DFT results

We ran HSE06 hybrid DFT on LaIr₂Zn₂ (space group I4/mmm, tetragonal) (sheared by +3.6% between the [100] and [001] axes) and found that its calculated bandgap energy is 0.0 eV.

When TiGeO₄ (space group I4̄m2, tetragonal) is calculated with SCAN, the calculated bandgap energy is 2.8 eV.

We ran DFT (PBEsol) on NaAgTlPO₄ (space group I4̄, tetragonal) and found that its calculated bandgap energy is 2.5 eV.

When Mg2Sc2Co (space group I4/mmm) (at 8 GPa) is calculated with PBEsol+DMFT, the calculated bandgap energy is 0.0 eV.

When BaAu3Ga (space group I4mm) is calculated with WC, the calculated bandgap energy is 0.0 eV.

We ran LAK on SrCaPd2O6 (space group Amm2) (-2.4% uniaxial strain along [010]) and found that its calculated bandgap energy is 1.0 eV.

We ran vdW-DF-cx on ZrSeTe (space group C2/m, monoclinic) (-1.6% axial strain in the [010] direction) and found that its calculated bandgap energy is 0.0 eV.

When C₇H₈Se (space group P2₁, monoclinic) (pressure: 1 GPa) is calculated with HSE06+D3(BJ), the calculated bandgap energy is 4.1 eV.

When KB₆ (space group Pm3̄m, cubic) is calculated with HSE06 hybrid DFT, the calculated bandgap energy is 0.0 eV.

When C10H12O8 (space group P-1) (at 3 GPa) is calculated with rVV10, the calculated bandgap energy is 2.8 eV.

When NaLi₃O₄ (space group P1̄, triclinic) (P1̄ ordered phase, 56% dissimilar pairs) is calculated with DD-r²SCANH (remark: doubtful: the cells may differ in a second way, such as a distortion that only some of them made, so their differences needn't come from the stated change), the calculated bandgap energy is 6.9 eV.

We ran DD-r²SCANH on BN (space group P-6m2) (+3% uniaxial strain along [1-100]) and found that its calculated bandgap energy is 6.5 eV. Measurements on unstrained BN (P-6m2) find an optical gap of 6.04 eV (deep-UV cryogenic micro-photoluminescence of the exciton).

When SrCaF₄ (space group P4/mmm, tetragonal) (-1% equibiaxial strain in (001)) is calculated with r²SCAN+D4, the calculated bandgap energy is 7.6 eV.

When AlGeTe₃ (space group P3̄1m, trigonal) is calculated with B3PW91, the calculated bandgap energy is 2.1 eV.

We ran optB88-vdW on Sr₂Mo₂CP₂ (space group C2/m, monoclinic) (in the Sr₂Mn₂CP₂ lattice) and found that its calculated bandgap energy is 0.0 eV.

When YScAu₂Pb₂ (space group P3m1, trigonal) is calculated with rev-vdW-DF2, the calculated bandgap energy is 0.0 eV.